MnCoSi [Pnma] was studied in r2SCAN+rVV10 (remark: doubtful: it includes the strain energy of another functional's geometry), where its ΔH$_{f}$ equals -0.4 eV atom⁻¹. Within DFT (LDA), the Pb$_{2}$SeS(110) surface [P4/mmm] (slab thickness = 12.2 Å) (remark: doubtful: it includes the strain energy of another functional's geometry) is found to have a surface formation energy of 0.3 J/m². the Li$_{3}$Sb(11$\bar{2}$0) surface [P6$_{3}$/mmc] (slab thickness = 11.4 Å) was studied in DFT (LDA), where its electron affinity (EA) equals 3.7 eV. As measured, Li3Sb (hexagonal, P63/mmc) has an electron affinity of 2.9 eV (n-type photocathode). Within rVV10, Au replacing Os in ThOs$_{2}$Si$_{2}$ [I4/mmm] (1 in every 10 substituted) is found to have an electronic DOS in a window of about ±0.4 eV centered on the Fermi energy of 0.434 states/eV per atom. An atomically thin sheet of NbMoSe$_{4}$ [Cm] (thickness of 3 layers) was studied in DFT (PBE), where its electronic DOS in a window of about ±0.2 eV centered on the Fermi energy equals 0.594 states/eV per atom. WMoSe$_{2}$Te$_{2}$ [P3m1] was studied in B3LYP, where its computed widest band gap in the vicinity of the Fermi level equals 1.330 eV and its computed highest occupied to lowest unoccupied eigenvalue gap equals 1.330 eV. The (11-20) surface of TaNbC2 [R-3m] (4.7 Å film) was studied in DFT (PBEsol), where its work function Φ equals 4.2 eV. Sr$_{2}$TiRuO$_{6}$ [I4/m] was studied in DFT (PBEsol) (remark: doubtful: it includes the strain energy of another functional's geometry), where its ΔH$_{f}$ equals -2.7 eV atom⁻¹. Within PET-OMAD-S (machine-learned potential), TiCu [Pnma] is found to have a compression modulus of 130 GPa. GeHfSiO$_{6}$ [P2] was studied in HSE06@PBE, where its computed VBM–CBM gap equals 6.1 eV. Zr replacing Nb in HfTaNbC$_{3}$ [P3m1] (1 in every 4 substituted) was studied in WC (remark: doubtful: it includes the strain energy of another functional's geometry), where its substitutional energy equals -0.7 eV. Within DFT (r2SCAN), a neutral P interstitial in CdP2 [Pna21] (24-atom cell) (remark: doubtful) is found to have a cell spin magnetic moment of 0.333 μB and a largest on-site spin moment of 0.070 μB. Within DFT (r2SCAN), the MnFe$_{2}$Co(110) surface [P4mm] (slab thickness = 6.0 Å) is found to have an electronic DOS in a window of about ±0.2 eV centered on the Fermi energy of 0.808 states/eV per atom, a spin polarization near the Fermi level of -55.66 % and a largest on-site spin moment of 3.730 μB. the Zn$_{3}$SeTe$_{2}$(11$\bar{2}$0) surface [P3m1] (slab thickness = 8.5 Å) was studied in DFT (PBE), where its ionization potential equals 5.4 eV. ScTa3Re2 [Imm2] was studied in DFT (PBE), where its ρ$_{calc}$ equals 14.60 g/cc, its mean distance to the closest neighbouring atom equals 2.799 Å, its unit-cell parameter a equals 5.290 Å, its b-axis lattice constant equals 5.506 Å, its cell parameter along the c axis equals 7.501 Å and its average nearest-neighbor distance around Ta (CN = 6) equals 2.835 Å. the wurtzite CdSe(11$\bar{2}$0) surface (slab thickness = 6.5 Å) was studied in DFT (PBE) (remark: doubtful: it includes the strain energy of another functional's geometry), where its surface formation energy equals 0.2 J/m². the In$_{3}$Al$_{2}$P$_{3}$As$_{2}$(11$\bar{2}$0) surface [R3m] (slab thickness = 8.2 Å) was studied in DFT (PBEsol), where its surface formation energy equals 0.6 J/m². Within DFT (PBEsol), Sc$_{2}$InGaO$_{6}$ [R3] is found to have a C$_{44}$ of 73.30 GPa, a Poisson's ratio ν$_{H}$ in the Hill approximation of 0.324, a polycrystalline P-wave velocity of 7.258 km s⁻¹, an aggregate shear-wave velocity V$_{S}$ of 3.704 km s⁻¹ and a Debye temperature from elastic wave velocities of 549.3 K. Within DFT (PBE), In$_{2}$Ga$_{4}$ScAlO$_{12}$ [P1] (remark: doubtful) is found to have a hole conductivity effective mass (directional harmonic mean) of 3.721 m0. P replacing S (site 2 of 3) in Cd$_{8}$S$_{7}$Se [Cmmm] (14.3% P-doped) was studied in DFT (r2SCAN), where its computed highest occupied to lowest unoccupied eigenvalue gap equals 0.000 eV. Pt$_{3}$Se$_{4}$Te$_{2}$ [P3m1] was studied in DFT (PBE), where its electronic DOS in a window of about ±0.4 eV centered on the Fermi energy equals 0.304 states/eV per atom. Within DFT (r2SCAN), Ag replacing Li in wurtzite LiBr (1 in every 18 substituted) is found to have a computed widest band gap in the vicinity of the Fermi level of 4.629 eV and a computed highest occupied to lowest unoccupied eigenvalue gap of 4.629 eV. As measured, undoped LiBr (Fm-3m) has a band gap of 7.6 eV. A neutral O interstitial defect in Zr$_{2}$Ga [I4/mcm] (supercell of 24 atoms, under zirconium-rich conditions) was studied in DFT (r2SCAN), where its energy of formation equals -5.3 eV. Within PBE+D3(BJ), a neutral S-site vacancy in GaS [R$\bar{3}$m] (calculated in a cell of 28 atoms) is found to have a mean outward relaxation of the nearest neighbours around the defect of -0.259 Å and a maximum change in position of a host atom of 0.288 Å. Within DFT (PBEsol), the MgZnSe$_{2}$(11$\bar{2}$0) surface [P3m1] (slab thickness = 4.1 Å) is found to have a surface formation energy of 0.4 J/m². the B1 TiC(001) surface (slab thickness = 8.6 Å) was studied in DFT (PBEsol), where its surface formation energy equals 1.9 J/m². Experiment gives TiC (Fm-3m) a mean surface energy of 1.19 J/m² (polycrystal). Within DFT (PBE), an atomically thin sheet of HfTe$_{2}$ is found to have a work function Φ of 4.8 eV. A neutral Ge-site vacancy in MgZnSiGeO$_{6}$ [R3] (calculated in a cell of 40 atoms) was studied in DFT (PBE), where its mean outward relaxation of the nearest neighbours around the defect equals 0.219 Å and its maximum change in position of a host atom equals 0.363 Å. A neutral N interstitial in Sn$_{3}$Ge$_{3}$N$_{8}$ [R$\bar{3}$m] (calculated in a cell of 28 atoms) was studied in DFT (PBE) (remark: doubtful: the moment doesn't fit the electron count, so bands are partly filled on this k-mesh), where its computed highest occupied to lowest unoccupied eigenvalue gap equals 0.000 eV. the KSbO$_{2}$(001) surface [C2/c] (slab thickness = 6.9 Å) was studied in LAK, where its ionization potential equals 4.6 eV. As substituting for Si (10-fold site) in CoNiSi4 [R-3m] (1 in 16) was studied in DFT (PBEsol), where its electronic DOS in a window of about ±0.4 eV centered on the Fermi energy equals 0.207 states/eV per atom. Within DFT (r2SCAN), marcasite-type RuSb2 [Pnnm] is found to have a cell volume per atom of 21 Å³/atom. Measurements on it find a volume of 21.05 Å³/atom (diffraction).